Mg2Sn2P3As in C2, no. 5, +1.5% biaxial strain in the (001) plane by PBEsol+D3(BJ) → computed minimum direct band gap 1.095 eV
SrCaYAgSe4 in P2/m, no. 10, +1.6% biaxial strain in the (001) plane, other dimensions held by PBE0 → computed minimum direct band gap 2.998 eV
Mg2Pb2SeTe3 in P-4m2, no. 115 by r²SCAN → computed minimum direct band gap 1.554 eV
NaGeCl3 in R3c, no. 161 by DD-r2SCANH → computed minimum direct band gap 6.506 eV
double perovskite Sr2AlTaO6 in Fm-3m, no. 225, at 2 GPa by DD-PBE0 → computed minimum direct band gap 5.769 eV
Mg3Cd3Se5Te in P3m1, no. 156 by WC → computed minimum direct band gap 0.389 eV
ScAl2CNO in R-3m by M11 (remark: doubtful: the k-mesh, or the interpolation on it, may be too coarse) → computed minimum direct band gap 9.007 eV
SrTiNb2O8 in C2/m, on the lattice of SrGeNb2O8 by HSE → computed minimum direct band gap 4.622 eV
1T-HfS2, at 1 GPa by DFT-LDA → computed minimum direct band gap 1.460 eV
Sr2ZnSe2F2 in P-4m2 by GW (G0W0 from r2SCAN) → computed minimum direct band gap 3.786 eV
Mg2Si2P3Bi in C2 by DD-r2SCANH → computed minimum direct band gap 1.583 eV
LaTaO4 in I41/a, no. 88, +3.6% biaxial strain in the (001) plane, other dimensions held by GGA-PBEsol → computed minimum direct band gap 4.595 eV
CaMg2Sb2 in P-3m1, no. 164 by DFT-LDA → computed minimum direct band gap 1.407 eV
AlAs, +0.75% biaxial strain in the (110) plane by evGW0@r2SCAN → computed minimum direct band gap 3.160 eV [measured: unstrained AlAs (zincblende, F-43m): smallest direct gap = 3.03 eV (300 K, excitonic gap, high impurity content, photoluminescence)]
CsLiCdSe2 in I-4m2, no. 119, on the lattice of CsLiCdS2 by RS-DDH → computed minimum direct band gap 3.117 eV
half-Heusler TiPtGe, at 3 GPa by evGW0@r2SCAN → computed minimum direct band gap 2.368 eV
3R-AgInO2, +0.8% biaxial strain in the (11-20) plane by HSE → computed minimum direct band gap 2.501 eV [measured: unstrained AgInO2 (3-layer polytype, R-3m): smallest direct gap = 3.0 eV (powder, diffuse reflectance)]
B3PAsSb in P3m1, no. 156, -1.6% uniaxial strain along [0001] by TASK → computed minimum direct band gap 1.786 eV
Cs3RbTe2 in P-4m2, no. 115 by DD-RSH-CAM+SOC → computed minimum direct band gap 3.488 eV
Zn2Si2PAs3 in C2, no. 5, +3% biaxial strain in the (001) plane, other dimensions held by evGW0@r2SCAN → computed minimum direct band gap 1.815 eV
GaAlN2 in I-42d, -2.25% biaxial strain in the (001) plane, other dimensions held by HSE → computed minimum direct band gap 4.669 eV, energy difference ΔE with respect to the unstrained lattice 17.02 meV per atom, average in-plane stress (tensile positive) -11.51 GPa
InGa4As5 in I-4m2, no. 119 by GW (G0W0 from r2SCAN) → computed minimum direct band gap 1.184 eV [measured: Ga0.8In0.2As (alloy, F-43m): band gap = 1.13 eV (film, 300 K, direct, epitaxial single crystal on (100) GaAs, n = 1e17 to 1e18 cm-3, electroreflectance)]
CsHS in P21/m, no. 11, -0.5% biaxial strain in the (010) plane by HSE → computed minimum direct band gap 4.270 eV
Ca3Ga2O6 in I4/mmm, at 9 GPa by DD-r2SCANH → computed minimum direct band gap 5.802 eV